ordered Sc0.6Al0.4N [Immm, orthorhombic], -1% biaxial strain in the (001) plane
functional: DFT (PBEsol)
distance from nitrogen to the furthest atom in its first coordination sphere: 2.243 angstrom
perpendicular strain ε_⊥ along the (001) normal: 0.451 %

NbYO4 [P-1, triclinic]
functional: HSE06@PBE
calculated bandgap: 5.28 eV
experimental value: NbYO4 (monoclinic fergusonite, C2/c): band gap = 4.56 eV (powder, 300 K, diffuse reflectance)

zincblende InN, -3% biaxial strain in the (001) plane
functional: PET-OMat-S (machine-learned potential)
elastic strain energy: 13.84 meV atom⁻¹
avg. in-plane stress (+ = tension): -4.703 GPa

WInO3 [Pm-3m, cubic], +1.5% uniaxial strain along [001], other dimensions held
functional: DFT (PBE)
remark: doubtful
mean density of states in a window of roughly ±0.2 eV centred on E_F: 0.241 states/eV per atom

AlGaZn3O6 [R3m, rhombohedral], +3% uniaxial strain along [0001]
functional: DFT (PBEsol)
V/N: 11.0 Å3/atom

MgZnSn2O6 [R3]
functional: HSE06@PBE
calculated bandgap: 3.76 eV

thortveitite-type In2Ge2O7 [C2/m, monoclinic]
functional: DFT (PBEsol)
electron effective mass m*: 0.24 mₑ

VTa2C3 [Immm, orthorhombic], +1.2% biaxial strain in the (001) plane
functional: DFT (PBE)
V/N: 10.8 Å3/atom

Ba2ZrTiO6 [Fm-3m]
functional: MACE-MPA-0 (machine-learned potential)
V/N: 14.2 Å3/atom

Sn5Si7 [Cm, monoclinic]
functional: DFT (PBE)
remark: doubtful: the gap is so narrow that the bands may be inverted
electron effective mass m*: 0.23 mₑ

VTaCN [Pmm2, orthorhombic], +1.5% uniaxial strain along [100]
functional: DFT (r2SCAN)
V/N: 10.1 Å3/atom

MnW4Lu9 [P63/mmc, hexagonal]
functional: DFT (PBE)
V/N: 23.3 Å3/atom

In4Al2P3Sb3 [P3m1], +1.5% uniaxial strain along [0001]
functional: MACE-MPA-0 (machine-learned potential)
elastic strain energy: 1.478 meV atom⁻¹
uniaxial normal stress (compression negative): 1.078 GPa

ordered RuGe0.5Si0.5 [P21, monoclinic]
functional: hybrid DFT (HSE06)
remark: doubtful: the step to a band edge, which was taken from another method's bands, may not hold here
calculated bandgap: 0.55 eV
experimental value: RuGe0.5Si0.5 (alloy, P213): band gap = 0.2 eV (electrical transport)

HgO [P63mc, hexagonal]
functional: DFT (PBE)
theoretical density: 9.671 g/cc
mean distance to the closest neighbouring atom: 2.276 angstrom
lattice constant a: 3.817 angstrom
c lattice constant: 5.896 angstrom
shortest interatomic distance involving Hg: 2.276 angstrom
experimental value: HgO (montroydite, orthorhombic, Pnma): density = 11.14 g/cm³

TaSi [Fm-3m, cubic]
functional: optB88-vdW
c44: 38.01 GPa
Voigt-Reuss-Hill Poisson ratio ν_VRH: 0.300
longitudinal sound velocity v_l (polycrystalline): 5.024 km/s
polycrystalline transverse sound velocity: 2.684 km/s
θ_D from the mean sound velocity: 346.4 K

ordered Ta0.5Nb0.5V2 [F-43m, cubic]
functional: WC
mean density of states in a window of roughly ±0.2 eV centred on E_F: 1.520 states/eV per atom

Cs2PtI6 [Fm-3m]
functional: SevenNet-l3i5+D3(BJ) (machine-learned potential)
V/N: 40.7 Å3/atom
experimental value: volume = 40.73 Å³/atom (diffraction)

Ta2AlC3 [Cmcm, orthorhombic]
functional: DFT (PBE)
calculated bandgap: 0.00 eV

ordered Hf0.75Zr0.25N [I4/mmm, tetragonal], +2.4% biaxial strain in the (110) plane
functional: DFT (PBE)
mean density of states in a window of roughly ±0.2 eV centred on E_F: 0.323 states/eV per atom
elastic strain energy: 20.05 meV atom⁻¹
avg. in-plane stress (+ = tension): 11.16 GPa

ordered Cd0.5Zn0.5Te [R3m, rhombohedral], +2% biaxial strain in the (0001) plane, other dimensions held
functional: DFT (LDA)
remark: without LO-TO splitting
maximum zone-center phonon frequency (no LO-TO splitting): 176 cm⁻¹

BaSrTi2O6 [P4/mmm], on the lattice of BaSrHf2O6
functional: DFT (PBE)
remark: doubtful
electron effective mass m*: 0.68 mₑ

ordered SrZr0.5Ti0.5O3 [P4/mmm, tetragonal]
functional: HSEsol
calculated bandgap: 3.32 eV

Zn6STe5 [P-4m2, tetragonal]
functional: HSE06@PBE
calculated smallest valence-to-conduction band gap at the same k-point: 1.967 eV

MgZnO2 [P3m1], P3m1 order with 12% unlike pairs
functional: PBE+D3(BJ)
E_rel (reference: P3m1 ordering, 25% unlike pairs): 1.035 meV atom⁻¹

NaMoO3 [Pm-3m]
functional: DFT (PBEsol)
theoretical density: 4.811 g/cc
mean distance to the closest neighbouring atom: 2.091 angstrom
lattice constant a: 3.862 angstrom
shortest interatomic distance involving Mo: 1.931 angstrom

Ta3ZrSi2 [Pmc21, orthorhombic], -1.5% biaxial strain in the (001) plane
functional: PET-MAD-S 1.6 (machine-learned potential)
V/N: 16.4 Å3/atom

Cd3Se2Te [Cmc21, orthorhombic], -1.2% uniaxial strain along [100]
functional: DFT (PBEsol)
V/N: 29.9 Å3/atom

ordered In0.5Ga0.5N [P-4m2, tetragonal]
functional: DFT (PBEsol)
bulk modulus B: 159 GPa

ordered CsCl0.5Br0.5 [Fm-3m, cubic]
functional: RPBE
electron effective mass m*: 0.46 mₑ

ordered Ge0.75Sn0.25 [P-3m1, trigonal], -0.8% biaxial strain in the (0001) plane
functional: DFT (PBEsol)
perpendicular strain ε_⊥ along the (0001) normal: 0.298 %

Fe2GdGe2 [I4/mmm, tetragonal]
functional: PET-OMat-S (machine-learned potential)
bulk modulus B: 105 GPa